Calculated properties

Task: estimate the GGA-PBEsol result for AgCu$_2$In (space group P$\bar{6}$m2).
Answer: theoretical E$_{gap}$ 0.0 eV

Task: estimate the GGA-PBEsol result for wurtzite CdSe (space group P6$_3$mc).
Answer: volume per atom 28 A^3/atom
Experimentally, it has a volume of 28.05 Å³/atom (diffraction).

Q: What does GFN1-xTB (tight binding) give for zinc-blende BP (+3% (001) biaxial strain)?
A: The volume per atom is 12 A^3/atom.
When unstrained BP (F-43m) is measured, the volume is 11.68 Å³/atom (diffraction).

Q: What does GGA-PBEsol give for AlAs (-3% strain applied along the [110] axis)?
A: The volumetric mass density is 3.752 g/cm3, the mean nearest-neighbour distance is 2.439 Å, the minimum first-shell coordination distance d$_{min}$ of As is 2.439 Å, the maximum first-shell As–neighbour separation r$_{max}$ is 2.457 Å and the average transverse strain is 0.755 %.
Experiment gives unstrained AlAs (F-43m) a density of 3.73 g/cm³ (300 K).

Task: estimate the rigid-ion Morse (force field) result for CaMg$_3$O$_4$ (space group Pm$\bar{3}$m).
Answer: volume per atom 11 A^3/atom

Q: What does PET-OMAD-S (machine-learned potential) give for InGaN2 (space group I-42d)?
A: The modulus of rigidity (Hill average) is 72.16 GPa, the Young's modulus (Voigt–Reuss–Hill average) is 187.0 GPa, the elastic stiffness constant C$_{11}$ is 214.7 GPa, the elastic stiffness constant C$_{12}$ is 123.4 GPa, the elastic stiffness constant C$_{13}$ is 124.2 GPa and the elastic stiffness constant C$_{33}$ is 201.2 GPa.

Task: estimate the LDA result for Li$_2$AgSn (space group F$\bar{4}$3m).
Answer: theoretical E$_{gap}$ 0.0 eV

Q: What does GGA-PBEsol give for body-centered cubic V (+1% strain applied along the [001] axis)?
A: The volume per atom is 13 A^3/atom.
As measured, unstrained V (Im-3m) has a volume of 13.82 Å³/atom (diffraction).

Task: estimate the GGA-PBE result for AgPt (space group P$\bar{3}$m1) (in the unit cell of AgAl) (remark: doubtful).
Answer: average electron speed at the Fermi level 3.831 10⁵ m/s

Task: estimate the GGA-PBEsol result for MgSr (space group Pm$\bar{3}$m).
Answer: volumetric mass density 2.639 g/cm3, mean nearest-neighbour distance 3.576 Å, unit cell dimension a 4.130 Å and average nearest-neighbor distance at the 8-coordinate Sr site 3.576 Å
As measured, it has a = 3.9 Å (CsCl type).

Q: What does GGA-PBE give for GaAl2PSb2 (space group Cm) (on the lattice of GaAl2PAs2)?
A: The theoretical E$_{gap}$ is 0.6 eV.

Task: estimate the BLYP result for zinc-blende Si$_{0.5}$Ge$_{0.5}$ (space group F$\bar{4}$3m) (-0.5% (001) biaxial strain).
Answer: volume per atom 23 A^3/atom

Task: estimate the PBE+D3(BJ) result for rock-salt CsF (space group Fm$\bar{3}$m).
Answer: volume per atom 28 A^3/atom
Experimentally, it has a volume of 27.11 Å³/atom (diffraction).

Task: estimate the LDA result for cubic ZrOS.
Answer: harmonic average of the effective mass of holes over crystal directions 0.616 m₀

Q: What does GFN1-xTB (tight binding) give for InP (-1.5% strain applied along the [001] axis)?
A: The volume per atom is 27 A^3/atom.
Experimentally, unstrained InP (F-43m) has a volume of 25.27 Å³/atom (diffraction).

Task: estimate the GGA-PBEsol result for MgO.
Answer: theoretical direct band gap 4.650 eV
In experiments on it, the band gap is 7.8 eV (rock-salt, approximate).

Q: What does GGA-PBE give for Al$_2$PN (space group P$\bar{4}$m2)?
A: The lowest optical phonon frequency at Γ (imaginary shown as negative) is 211.5 cm-1.

Q: What does r²SCAN give for rock-salt HfN?
A: The density of states within about 0.2 eV of the Fermi energy is 0.298 states/eV per atom, the average electron speed at the Fermi level is 11.13 10⁵ m/s, the isotropically averaged Drude plasma energy is 9.306 eV and the direction-averaged ρλ is 6.620 10⁻¹⁶ Ω m².
In experiments on HfN (Fm-3m), the plasma energy is 7.3 eV (film, 295 K, Drude-Lorentz fit to published optical spectra).

Task: estimate the LDA result for ZrNbMoC2 (space group R3m, no. 160).
Answer: density of states within about 0.2 eV of the Fermi energy 0.300 states/eV per atom

Q: What does MS2 give for GaP (external pressure of 8 GPa)?
A: The volume per atom is 19 A^3/atom.
Experimentally, GaP (F-43m) at ambient pressure has a volume of 20.24 Å³/atom (diffraction).

Task: estimate the r²SCAN+D3(BJ) result for zinc-blende ZnS (space group F-43m) (+1.6% biaxial strain in the (001) plane).
Answer: harmonic average of the effective mass of holes over crystal directions 0.397 m₀, strain energy E$_s$ 2.669 meV/atom and mean in-plane stress σ$_∥$ (positive = tensile) 1.439 GPa
In experiments on unstrained ZnS (zincblende, F-43m), the hole mass is 0.59 m_e (300 K).

Q: What does HSE give for cubic BaF$_2$ (external pressure of 10 GPa)?
A: The theoretical direct band gap is 9.617 eV.
Measurements on BaF2 (fluorite, Fm-3m) at ambient pressure find a smallest direct gap of 11.0 eV (single crystal, Γ15-Γ1 interband transition, above exciton peak, reflection spectra).

Task: estimate the GGA-PBEsol result for Si.
Answer: Poisson's ratio (Voigt–Reuss–Hill average) 0.231, polycrystalline P-wave velocity 8.695 km/s, polycrystalline shear wave velocity 5.145 km/s and Debye temperature from elastic constants 624.7 K
Measurements on it find a Poisson's ratio of 0.22 (polycrystal, polysilicon), a longitudinal speed of sound of 8.97 km/s, a transverse speed of sound of 5.34 km/s and a Debye temperature of 625 K (diamond type).

Q: What does GGA-PBEsol give for cubic CdS (space group F$\bar{4}$3m) (external pressure of 2 GPa)?
A: The bulk modulus B$_0$ is 71 GPa.
In the lab, CdS (P63mc) at ambient pressure shows a bulk modulus of 62 GPa.

Q: What does GGA-PBEsol give for ordered Ga$_{0.5}$Al$_{0.5}$P (space group P$\bar{4}$m2)?
A: The bulk modulus B$_0$ is 86 GPa.

Task: estimate the r²SCAN result for CSi$_3$ (space group P3m1).
Answer: density of states within about 0.2 eV of the Fermi energy 0.242 states/eV per atom

Q: What does GGA-PBEsol give for WC-type NbN?
A: The unit cell dimension a is 2.935 Å, the c-axis lattice parameter is 2.857 Å, the volumetric mass density is 8.331 g/cm3 and the mean nearest-neighbour distance is 2.216 Å.
As measured, it has a = 2.95, c = 2.772 Å (WC type, N-deficient, NbN0.80-NbN0.90). As measured, NbN (phase not stated) has a density of 8.4 g/cm³ (298 K).

Q: What does HSE give for LiH (space group Fm$\bar{3}$m)?
A: The theoretical E$_{gap}$ is 3.5 eV.

Task: estimate the GGA-PBEsol result for half-Heusler TiNiSn (space group F-43m).
Answer: modulus of rigidity (Hill average) 73.94 GPa, Young's modulus (Voigt–Reuss–Hill average) 188.3 GPa, elastic stiffness constant C$_{11}$ 244.3 GPa, elastic stiffness constant C$_{12}$ 85.29 GPa and elastic stiffness constant C$_{44}$ 70.44 GPa
When it is measured, the shear modulus is 67.5 GPa (half-Heusler, isotropic polycrystal, printed as c44, RUS) and the Young's modulus is 171.6 GPa.

Q: What does GGA-PBEsol give for wurtzite BeS (space group P63mc)?
A: The bulk modulus B$_0$ is 97 GPa.
As measured, BeS (F-43m) has a bulk modulus of 105 GPa.

Task: estimate the EAM (force field) result for Cu (space group Fm-3m).
Answer: bulk modulus B$_0$ 138 GPa
In experiments on it, the bulk modulus is 137.8 GPa.

Task: estimate the GGA-PBE result for VNb$_2$C (space group P6$_3$/mmc) (remark: not the ground state).
Answer: net spin moment 0.4 μ_B/atom